Calculations on In2AgAu2Pt (space group R3m) with HSEsol yield a calculated band-gap energy of 0.00 eV. Calculations on X2-Y2SiO5 (space group C2/c) (+2% biaxial strain in the (001) plane) with r²SCANh yield a calculated band-gap energy of 6.12 eV. As measured, unstrained Y2SiO5 (C2/c) has an optical gap of 6.69 eV (8 K). Calculations on Nb2O5 (space group P-1) (at 12 GPa) with QSGW yield a calculated band-gap energy of 4.25 eV. Experiment gives Nb2O5 (orthorhombic, Pbam) at ambient pressure a band gap of 3.5 eV. With HSE, we obtain for ScGaN2 (space group P-3m1) a calculated band-gap energy of 1.59 eV. Calculations on AuIr3Y4 (space group P4/mmm) with HSE yield a calculated band-gap energy of 0.00 eV. Calculations on BaIrO2 (space group Cmcm) (+2% biaxial strain in the (010) plane, other dimensions held) with r²SCAN+SOC yield a calculated band-gap energy of 0.00 eV. With HSE, we obtain for SrRbCl3 (space group R-3) a calculated band-gap energy of 6.59 eV. Calculations on wurtzite-stannite Cu2MgSiS4 with HSE yield a calculated band-gap energy of 3.10 eV. When it is measured, the optical gap is 3.2 eV (at an unstated temperature, by diffuse reflectance). Calculations on GaFeZr2C (space group P4/mmm) with vdW-DF2 (remark: not the ground state) yield a calculated band-gap energy of 0.00 eV. Calculations on BeCd5S4Te2 (space group P3m1) with rSCAN yield a calculated band-gap energy of 0.18 eV. Calculations on Heusler TiRu2Al (space group Fm-3m) with PBEsol+DMFT yield a calculated band-gap energy of 0.00 eV. With r²SCAN+D3(BJ)-ATM, we obtain for Rb2TeSeS4 (space group P1) (-2.4% [001] uniaxial strain) a calculated band-gap energy of 1.50 eV.